Calculations on monoclinic MgSe2 (001) (C2/m, no. 12) (d_slab = 9.7 Å) with HISS+SOC yield a theoretical E_g^dir of 2.440 eV. Calculations on cubic Cd4Na4As3P (P-43m, no. 215) with PET-MAD-S 1.6 (machine-learned potential) yield a mean atomic volume of 22.8 Å^3/atom. Calculations on tetragonal CuPd2Sc (100) (I4/mmm, no. 139) (d_slab = 8.0 Å) with BEEF-vdW yield an electron work function of 4.15 eV. With MACE-MPA-0 (machine-learned potential), we obtain for orthorhombic Al5AgW2Ti (010) (Fmm2, no. 42) (d_slab = 13.5 Å) a surface energy per unit area of 2.05 J m-2. Calculations on Al3Ga3N5P (P1) with PBEsol yield a direction-averaged hole mass m_h (harmonic mean) of 1.050 m₀, a median photon energy of the optical transitions of 6.486 eV and an E_mix (ref. Al6N5P and Ga6N5P, both R3) of -3.814 meV per atom. With optB86b-vdW, we obtain for the (101) surface of CuSn4 (P4/nbm) (8.6 Å film) (remark: doubtful) a mean density of states in a window of roughly ±0.2 eV centred on E_F of 0.392 states/eV per atom. With PET-OMat-S+D3(BJ) (machine-learned potential), we obtain for wurtzite CdSe (P63mc) a ΔE_f of -0.55 eV/atom. Measurements on CdSe (P63mc) find a formation enthalpy of -143 kJ/mol (298 K, experimental value quoted from handbooks). With rSCAN, we obtain for Sn incorporated on the Si sublattice in orthorhombic copper(II) metasilicate (CuSiO3) (Pmma, no. 51) (with 25% tin) (remark: not the ground state) a total spin magnetic moment of the cell of 4 Bohr magnetons and a maximum site-projected spin moment of 0.683 Bohr magnetons.